[MACE-MPA-0+D3(BJ) (machine-learned potential)] Cd2IP3 (C2/c), (001)-oriented surface, 3.7 Å film (remark: doubtful): surface energy = 0.56 J/m^2
[GGA-PBE] aluminum antimonide (AlSb) (F-43m), (110)-oriented surface, 8.8 Å film: electron affinity = 4.08 eV; vs measured: electron affinity 3.6 eV ((110) face, photoelectric threshold minus the band gap)